Gd3BWO9 (P63): theory against experiment

Lattice constant c: calculated: PBE+U 5.486 Å | experiment: 5.403 Å (hexagonal, 300 K, powder XRD)
Lattice constant a: calculated: PBE+U 8.7 Å | experiment: 8.565 Å (hexagonal, 300 K, powder XRD)